First-principles data

crystal	symmetry	method	mean atomic volume [Å3/atom]	observed
zinc germanium nitride	I-42d, tetragonal	N12	11.2	ZnGeN2 (Pna21): volume = 11.40 Å³/atom (diffraction)
Nb2Ta2GeSi	P4mm	r²SCAN+SOC	16.9	-
Ta3Cr5	P4/mmm, tetragonal	mBEEF	13.4	-
HfTiTe4	P2/m, monoclinic	rVV10	29.7	-